Simulation summary

optB88-vdW run on NbSn2Se6 (No. 12), at 1 GPa finished: density of electronic states g(E) within roughly 0.2 eV on either side of the Fermi level = 0.255 states/eV per atom
BEEF-vdW run on Ti3NiS6 (No. 148), -0.8% biaxial strain in the (0001) plane finished: density of electronic states g(E) within roughly 0.2 eV on either side of the Fermi level = 0.389 states/eV per atom, energy relative to the unstrained structure = 1.359 meV/atom, ⟨σ∥⟩ (tension positive) = -1.411 GPa
WC run on ZrPdSi (No. 189) finished: density of electronic states g(E) within roughly 0.2 eV on either side of the Fermi level = 0.431 states/eV per atom
DFT-r2SCAN run on Pt (R-3m) finished: density of electronic states g(E) within roughly 0.2 eV on either side of the Fermi level = 1.695 states/eV per atom, ⟨vF⟩ = 3.830 10⁵ m/s
MGGAC run on MoTi2SSe5 (P3m1) finished: density of electronic states g(E) within roughly 0.2 eV on either side of the Fermi level = 0.313 states/eV per atom
DFT-PBEsol run on Mo2RhAl (No. 123) (remark: doubtful: the average over energy may be far from the value at the Fermi level itself, and can even change the other way) finished: density of electronic states g(E) within roughly 0.2 eV on either side of the Fermi level = 0.698 states/eV per atom
AM05 run on Cd5Sn3 (P4/mmm) finished: density of electronic states g(E) within roughly 0.2 eV on either side of the Fermi level = 0.388 states/eV per atom
DFT-HSE06 run on Mg4PtRh (Cmmm) finished: density of electronic states g(E) within roughly 0.2 eV on either side of the Fermi level = 0.172 states/eV per atom
DFT-PBEsol run on TaNi3AlGa (No. 99) finished: density of electronic states g(E) within roughly 0.2 eV on either side of the Fermi level = 0.691 states/eV per atom
r2SCAN+rVV10 run on WSb4 (No. 15) finished: density of electronic states g(E) within roughly 0.2 eV on either side of the Fermi level = 0.310 states/eV per atom
DFT-PBEsol run on L12 Fe3Ga (No. 221), +1.5% uniaxial strain along [111], other dimensions held finished: density of electronic states g(E) within roughly 0.2 eV on either side of the Fermi level = 0.548 states/eV per atom, ⟨vF⟩ = 2.663 10⁵ m/s, spin polarization near EF = -13.28 %, largest atomic spin magnetic moment = 2.329 Bohr magnetons, energy relative to the unstrained structure = 2.525 meV/atom, axial stress under uniaxial loading (tensile positive) = 5.199 GPa [expt.: unstrained Fe3Ga (Fm-3m): ordered moment = 1.7 μB (for Fe)]
LAK run on Pd (No. 225) finished: density of electronic states g(E) within roughly 0.2 eV on either side of the Fermi level = 2.336 states/eV per atom, ⟨vF⟩ = 2.623 10⁵ m/s, ΔE vs. BCC = -30.39 meV/atom
r2SCAN+rVV10 run on PdZrF6 (No. 148) finished: density of electronic states g(E) within roughly 0.2 eV on either side of the Fermi level = 1.061 states/eV per atom
optB88-vdW run on TiNbPtSi3 (No. 38) finished: density of electronic states g(E) within roughly 0.2 eV on either side of the Fermi level = 0.495 states/eV per atom
DFT-PBEsol run on MgTaO2 (C2/m) (remark: doubtful: it relaxed to a cell whose proportions differ from the given one's by over 8%) finished: density of electronic states g(E) within roughly 0.2 eV on either side of the Fermi level = 0.211 states/eV per atom, ⟨vF⟩ = 6.831 10⁵ m/s
DFT-r2SCAN run on Ta7Ni (I4/mmm) finished: density of electronic states g(E) within roughly 0.2 eV on either side of the Fermi level = 0.707 states/eV per atom
DFT-HSE06 run on FeNiAl2 (No. 123) finished: density of electronic states g(E) within roughly 0.2 eV on either side of the Fermi level = 0.228 states/eV per atom, ⟨vF⟩ = 6.736 10⁵ m/s
BEEF-vdW run on Au6InSn2 (C2/m), +2.25% shear strain between [100] and [010] finished: density of electronic states g(E) within roughly 0.2 eV on either side of the Fermi level = 0.351 states/eV per atom
HLE17 run on AgPtCu2 (No. 13) finished: density of electronic states g(E) within roughly 0.2 eV on either side of the Fermi level = 0.270 states/eV per atom
DFT-HSE06 run on TmZnAl (P63/mmc) finished: density of electronic states g(E) within roughly 0.2 eV on either side of the Fermi level = 0.772 states/eV per atom, spin polarization near EF = -46.62 %, largest atomic spin magnetic moment = 1.272 Bohr magnetons
DFT (LDA) run on PtHfMoS6 (No. 156) finished: density of electronic states g(E) within roughly 0.2 eV on either side of the Fermi level = 0.189 states/eV per atom
DFT-PBEsol run on NaCl-type ZnTe finished: density of electronic states g(E) within roughly 0.2 eV on either side of the Fermi level = 0.503 states/eV per atom, ⟨vF⟩ = 6.766 10⁵ m/s, polycrystalline shear modulus in the Voigt-Reuss-Hill approximation = 23.62 GPa, Young's modulus (Voigt–Reuss–Hill average) = 63.24 GPa, second-order elastic constant C11 = 111.7 GPa, second-order elastic constant C12 = 42.09 GPa [expt.: ZnTe (F-43m): shear modulus = 23.4 GPa; ZnTe (zincblende, F-43m): Young's modulus = 64 GPa (isotropic polycrystal average)]
r2SCAN+rVV10 run on W3Ag2Ni (No. 123) finished: density of electronic states g(E) within roughly 0.2 eV on either side of the Fermi level = 0.768 states/eV per atom
DFT-r2SCAN run on Fe6CoPt2Ni (No. 99), at 5 GPa finished: density of electronic states g(E) within roughly 0.2 eV on either side of the Fermi level = 0.615 states/eV per atom, spin polarization near EF = -58.20 %, largest atomic spin magnetic moment = 3.259 Bohr magnetons